With DFT (r2SCAN), we obtain for the Ru-Ni-Ag compound Ru2Ni3Ag [P4/mmm] a volume per atom of 12.6 Å^3/atom.
Calculations on Pt3B2 [R-3c] with PET-OMAD-S (machine-learned potential) yield a bulk modulus K of 256 GPa.
With hybrid DFT (HSE06), we obtain for the Ta-Nb-Ni-Al compound TaNbNi4Al6 [I4/mmm] a density of states within about 0.4 eV of the Fermi energy of 0.290 states/eV per atom.
Calculations on the Mn-Co-Ga compound MnCo2Ga3 [P4/mmm] (biaxial ε∥ = -2.4%, (110) plane) with DFT (r2SCAN) yield a net magnetic moment μ of 0.42 μB/atom.
With DFT-PBEsol, we obtain for the Zr-V-W compound ZrV4W [F-43m] a volume per atom of 14.8 Å^3/atom.
Calculations on Ti2Se3 (titanium selenide) [R-3c] (biaxial ε∥ = -0.5%, (0001) plane) with MACE-MPA-0 (machine-learned potential) (remark: without LO-TO splitting) yield a maximum zone-center phonon frequency (no LO-TO splitting) of 201 cm-1.
With DFT-PBEsol, we obtain for IrRhHgGa [F-43m] a bulk modulus K of 209 GPa.
With MACE-MPA-0 (machine-learned potential), we obtain for Sr2PdZn [R3m] a heat of formation of -0.47 eV per atom.
With hybrid DFT (HSE06), we obtain for PtZnF6 (platinum zinc fluoride) [R-3] (lattice parameters set to PtHgF6 values) a calculated bandgap energy of 3.94 eV.
With MS-PBEl, we obtain for CoNiAl4 [P4/mmm] a density of states within about 0.4 eV of the Fermi energy of 0.542 states/eV per atom.
Calculations on the Ta-Au compound Ta8Au [I4/mmm] with PET-OMat-S (machine-learned potential) yield a G_VRH of 56.57 GPa, an aggregate Young's modulus Y (VRH) of 154.6 GPa, an elastic tensor component C11 of 251.8 GPa, an elastic tensor component C12 of 162.6 GPa, an elastic tensor component C13 of 166.7 GPa and an elastic tensor component C33 of 240.4 GPa.
With GFN1-xTB (tight binding), we obtain for beryllium selenide [P4/nmm] (remark: doubtful: it relaxed to a cell whose proportions differ from the given one's by over 8%; without LO-TO splitting) a maximum zone-center phonon frequency (no LO-TO splitting) of 501 cm-1. Experimentally, BeSe (F-43m) has a highest zone-centre phonon of 501 cm⁻¹ (film, Raman scattering).
Calculations on BaO6PtS [P312] with DFT-PBEsol yield an electron effective mass m* of 1.99 m_e.
Calculations on BaNbAuAs2 (barium niobium gold arsenide) [I-4m2] with rSCAN yield a density of states within about 0.2 eV of the Fermi energy of 0.839 states/eV per atom.
With DFT (LDA), we obtain for the Ni-Cu compound NiCu3 [Cmmm] a density of states within about 0.2 eV of the Fermi energy of 0.509 states/eV per atom and a Fermi-surface average of vF of 4.847 10⁵ m/s.
With HSE03, we obtain for the Ir-Co-Al-Ga compound Ir2Co4AlGa5 [I4/mmm] (remark: doubtful) a volume per atom of 12.8 Å^3/atom.
Calculations on NaGaS2 [I-42d] with PET-MAD-S 1.6 (machine-learned potential) yield a G_VRH of 10.59 GPa, an aggregate Young's modulus Y (VRH) of 28.95 GPa, an elastic tensor component C11 of 79.69 GPa, an elastic tensor component C12 of 28.61 GPa, an elastic tensor component C13 of 32.27 GPa and an elastic tensor component C33 of 30.80 GPa.
With r2SCAN+SOC, we obtain for As3Sb3Sn2 [Fmm2] a density of states within about 0.4 eV of the Fermi energy of 0.384 states/eV per atom.
With DFT-PBEsol, we obtain for Ti3Zn2Cd [Cmmm] a density of states within about 0.4 eV of the Fermi energy of 1.024 states/eV per atom, a spin polarisation near the Fermi level of -7.24 % and a maximum local spin moment of 0.401 μB.
With r2SCAN+D3(BJ), we obtain for AsCa4ClSSe [I-4m2] (remark: doubtful) a directional harmonic mean hole mass ⟨1/mh*⟩⁻¹ of 0.569 m_e.
With HSE12s+SOC, we obtain for the Sr-Y-Al compound SrYAl4 [F-43m] (biaxial ε∥ = +0.5%, (110) plane) a volume per atom of 22.0 Å^3/atom.
Calculations on BrIORb4 [I4mm] (lattice parameters set to K4OBrI values) with DFT (r2SCAN) yield a lowest zone-center optical phonon frequency (negative if imaginary) of 35.08 cm-1.
Calculations on HLaS2 [P21/m] with DFT (r2SCAN) (remark: without LO-TO splitting) yield a maximum zone-center phonon frequency (no LO-TO splitting) of 2676 cm-1.
With hybrid DFT (HSE06), we obtain for HfTaGa [Ima2] a density of states within about 0.2 eV of the Fermi energy of 0.289 states/eV per atom.
Calculations on ScAlN2 (scandium aluminum nitride) [R-3m] (uniaxial [11-20] strain of -2.4%, laterally clamped) with GLLB-SC yield a calculated lowest direct band-gap energy E_dir of 3.865 eV.
With SG4, we obtain for MoRu3Ge2 (molybdenum ruthenium germanide) [P4/mmm] a bulk modulus K of 269 GPa.
Calculations on the Pt-Ag-Cu compound PtAgCu2 [P4mm] with HSE12s+SOC yield a calculated bandgap energy of 0.00 eV.
With DFT (LDA), we obtain for the Mg-Ag-In compound MgAgIn [F-43m] a volume per atom of 21.5 Å^3/atom.
With DFT-PBEsol, we obtain for the Hf-Ta-Cu compound HfTaCu [P4/nmm] a volume per atom of 16.8 Å^3/atom.
Calculations on GaIn3As4 (gallium indium arsenide) [P-3m1] ([1-100], [0001] shear strain component = +1.5%) with CHGNet 0.3.0 (machine-learned potential) (remark: without LO-TO splitting) yield a maximum zone-center phonon frequency (no LO-TO splitting) of 124 cm-1.
Calculations on scandium oxide [R-3] with DFT-PBEsol (remark: without LO-TO splitting) yield a maximum zone-center phonon frequency (no LO-TO splitting) of 647 cm-1. In the lab, Sc2O3 (Ia-3) shows a highest zone-centre phonon of 669 cm⁻¹ (powder, Raman).
With hybrid DFT (HSE06), we obtain for HfZr2TiO8 [Pm] (+1% biaxial strain in the (001) plane) a calculated bandgap energy of 4.99 eV.